PBE+U predicts that CrVMoO7 (P-1) has a max. atomic spin moment m_s of 2.880 Bohr magnetons.
DFT-r2SCAN gives SrLa2MnO5 (I4/mcm) a max. atomic spin moment m_s of 4.290 Bohr magnetons.
DFT-PBE gives La2NiSnO6 (P21/c) (spins alternating (001) planes) a max. atomic spin moment m_s of 1.536 Bohr magnetons and a total energy minus that of the run with ferromagnetic starting moments of -10.94 meV per Ni atom.
DFT-r2SCAN predicts that NaCrV2O7 (P2/c) has a max. atomic spin moment m_s of 2.830 Bohr magnetons.
DFT-HSE06 gives spinel CdCr2S4 (Fd-3m) a max. atomic spin moment m_s of 2.876 Bohr magnetons. As measured, it has an ordered moment of 3 μB (normal cubic spinel, single crystal, for Cr, 2 K, SQUID magnetometry).
DFT-PBEsol predicts that Mn2FeNi3 (Pmmm) has a max. atomic spin moment m_s of 2.331 Bohr magnetons.
DFT-r2SCAN predicts that Ba2AsVO6 (P4/mmm) has a max. atomic spin moment m_s of 0.475 Bohr magnetons.
DFT-r2SCAN predicts that Ag2MnTiF8 (I-4) has a max. atomic spin moment m_s of 4.570 Bohr magnetons.
DFT-r2SCAN predicts that La3Co5GeO14 (P1) has a max. atomic spin moment m_s of 2.920 Bohr magnetons.
PBE+U gives layered Li2MnO3 (C2/m) (under uniaxial strain of -1.6% in the [010] direction) a max. atomic spin moment m_s of 2.911 Bohr magnetons. Measurements on unstrained Li2MnO3 (C2/m) find an ordered moment of 2.345 μB (for Mn, 6 K, neutron powder diffraction).
HSE03 gives rhombohedral bismuth iron oxide (R3c) (under uniaxial strain of +3% in the [0001] direction) (remark: not the ground state) a max. atomic spin moment m_s of 4.214 Bohr magnetons. In experiments on unstrained BiFeO3 (R3c), the ordered moment is 3.75 μB (for Fe).
HSEsol predicts that NbWTiVO8 (Cm) has a max. atomic spin moment m_s of 1.443 Bohr magnetons.
DFT (LDA) predicts that MnBr2 (manganous bromide) (P-1) (at the lattice parameters of CrBr2) has a max. atomic spin moment m_s of 4.679 Bohr magnetons. Experiment gives unstrained MnBr2 (CdI2 type, P-3m1) an ordered moment of 5 μB (for Mn).
LDA+U predicts that ZnCr2O4 (zinc chromite) (Fd-3m) (+2.4% (001) biaxial strain) (remark: not the ground state) has a max. atomic spin moment m_s of 2.943 Bohr magnetons.
DFT-r2SCAN predicts that AgFeRhF6 (P42nm) has a max. atomic spin moment m_s of 3.730 Bohr magnetons.
DFT (LDA) predicts that scacchite (MnCl2) (R-3m) (remark: not the ground state) has a max. atomic spin moment m_s of 4.325 Bohr magnetons.